At the GLLB-SC level, CaCdF4 in Pmmn (remark: doubtful) shows a m_h* (harmonic average over directions) of 3.500 m0.
According to PBE+rVV10L, a two-dimensional (2D) nanosheet of orthorhombic Sb2Se3 in Pnma, #62 (1-layer) has a calculated E_g of 0.8 eV. Measurements on bulk Sb2Se3 (orthorhombic, Pnma) find a band gap of 1.2 eV.
According to PET-OMat-S (machine-learned potential), the (110) surface plane of sphalerite-type CdTe (13.8 Å thick) has a surface energy of 0.2 J m-2.
According to r2SCAN, the (101) surface plane of tetragonal Th2Cu in I4/mcm, #140 (4.4 Å thick) (remark: doubtful: the k-mesh, or the interpolation on it, may be too coarse) has an electron work function of 3.1 eV.
According to r2SCAN, TaNbW2O8 in Cmm2 has a lattice parameter a of 6.970 Å, a lattice constant b of 6.984 Å, a length of lattice vector c of 5.689 Å, a calculated density of 9.227 g/cm³, an average nearest-neighbor distance ⟨d_NN⟩ of 1.996 Å and a mean interatomic distance between oxygen and its 3 nearest neighbouring atoms of 2.043 Å.
At the PBE level, the (11-20) surface plane of rhombohedral MgAl in R-3m, #166 (9.1 Å thick) shows an average nearest-neighbor distance ⟨d_NN⟩ of 2.887 Å, a geometric slab thickness excluding atomic radii of 7.650 Å and a minimum interatomic distance of 2.800 Å.
At the PBEsol level, tetragonal NaLiGa2Te4 in I-4, #82 shows a calculated density of 4.454 g/cm³, an average nearest-neighbor distance ⟨d_NN⟩ of 2.692 Å, a lattice parameter a of 6.755 Å, a length of lattice vector c of 11.11 Å, a mean interatomic distance between lithium and its 4 nearest neighbouring atoms of 2.836 Å and a mean interatomic distance between sodium and its 4 nearest neighbouring atoms of 3.009 Å.
At the PBEsol level, the (11-20) surface plane of hexagonal Mg3ZnS4 in P-6m2, #187 (10.6 Å thick) shows an EA of 3.5 eV.
According to LDA, the (001) surface plane of CdSb-type ZnSb (12.3 Å thick) has an EA of 4.6 eV.
At the HSE06@PBE level, the (001) surface plane of bridgmanite (MgSiO3) in Pnma, #62 (9.5 Å thick) shows an IP of 8.1 eV.
At the PBE+D3(BJ) level, Se-site P in β-InSe (1-in-16 replacement) (remark: doubtful: the moment doesn't fit the electron count, so bands are partly filled on this k-mesh) shows a calculated energy of the lowest unoccupied state relative to the highest occupied state of 0.000 eV.
According to PBE+D3, a two-dimensional (2D) nanosheet of orthorhombic LaTe3 in Cmcm, #63 (1-layer) (remark: doubtful) has an electronic density of states near the Fermi level (within about 0.2 eV) of 0.269 states/eV per atom.
According to PBEsol, a neutral O interstitial in LaIrSi3 in I4mm (25-atom cell) has an electronic density of states near the Fermi level (within about 0.4 eV) of 0.302 states/eV per atom.
At the RPBE level, the (11-20) surface plane of rhombohedral MgCd3SSe3 in R3m, #160 (4.2 Å thick) (remark: doubtful: it includes the strain energy of another functional's geometry) shows a surface energy of 0.2 J m-2.
At the PBEsol level, the (110) surface plane of monoclinic Sc3In2N5 in C2/m, #12 (9.1 Å thick) shows an IP of 4.0 eV.
At the PET-MAD-S 1.6+D3(BJ) (machine-learned potential) level, trigonal CsRbSnF6 in P3m1, #156 shows a bulk elastic modulus of 29 GPa.
At the r2SCAN level, GdErV2O8 in I-4m2 (remark: doubtful: it includes the strain energy of another functional's geometry) shows a formation energy per atom of -3.2 eV atom⁻¹.
According to r²SCAN+D3(BJ), trigonal InGaSe2 in P3m1, #156 has a mean atomic volume of 27 Å³ per atom.
At the MACE-MPA-0 (machine-learned potential) level, orthorhombic Cu2NiSn in Cmcm, #63 shows a wavenumber of the lowest-lying optical phonon at the Brillouin zone centre (negative if imaginary) of 71.64 1/cm.
At the PBE level, a neutral Be vacancy in tetragonal BeCdSi2P4 in I-4, #82 (32-atom supercell) (remark: doubtful: the moment doesn't fit the electron count, so bands are partly filled on this k-mesh) shows a calculated widest gap in the density of states around E_F of 1.152 eV and a calculated energy of the lowest unoccupied state relative to the highest occupied state of 0.000 eV.
At the PBEsol level, cubic EuTe in Fm-3m, #225 shows a lattice parameter a of 6.373 Å, a calculated density of 7.174 g/cm³, an average nearest-neighbor distance ⟨d_NN⟩ of 3.186 Å and a minimum interatomic distance of 3.186 Å. Experimentally, it has a = 6.57 Å (rock-salt) and a density of 6.48 g/cm³.
According to PBEsol+D3, a two-dimensional (2D) nanosheet of monoclinic Bi2Sb4Te9 in C2/m, #12 (1-layer) has a CBM effective mass of 0.10 m0.
According to PBE0@PBE, the (110) surface plane of tetragonal SiTe2 in I-42d, #122 (15.5 Å thick) has an EA of 4.0 eV.
At the PBEsol level, the (001) surface plane of rock-salt PbTe in Fm-3m, #225 (12.9 Å thick) shows a surface energy of 0.2 J m-2.
According to LDA, a neutral Te vacancy in trigonal MgZn3S3Te in P3m1, #156 (32-atom cell, μ_i = μ_i(pure element)) (remark: doubtful: it includes the strain energy of another functional's geometry) has an E_form of 2.7 eV.
At the PBE level, the (11-20) surface plane of rhombohedral SnSi4C3Ge2 in R3m, #160 (3.5 Å thick) shows a calculated direct band gap of 0.674 eV.
According to GLLB-SC, a (10-10) slab of ZnS (~10 Å thick) has a calculated E_g of 3.9 eV.
At the PET-OMat-S (machine-learned potential) level, monoclinic SnGe2SeTe2 in Cm, #8 shows a mean atomic volume of 28 Å³ per atom.
At the PBE level, the (111) surface plane of bcc Fe (7.3 Å thick) shows an electron work function of 3.9 eV. Experimentally, it has a work function of 4.81 eV ((111) face).
According to PBE, a two-dimensional (2D) nanosheet of orthorhombic WMoS4 in Pmmn, #59 (1-layer) has an IP of 5.7 eV.
At the HSE06 level, the (11-20) surface plane of rhombohedral K4ZnP2 in R-3m, #166 (14.2 Å thick) shows a calculated direct band gap of 1.005 eV.
At the LDA level, Mo-site Cr in hexagonal MoVSe4 in P-6m2, #187 (1-in-4 replacement) shows an electronic density of states near the Fermi level (within about 0.4 eV) of 0.349 states/eV per atom, a spin polarisation of the electronic states near the Fermi level of -14.63 %, a total magnetic moment per cell of 3.047 μB and a largest local spin magnetic moment μ_spin of 0.908 μB.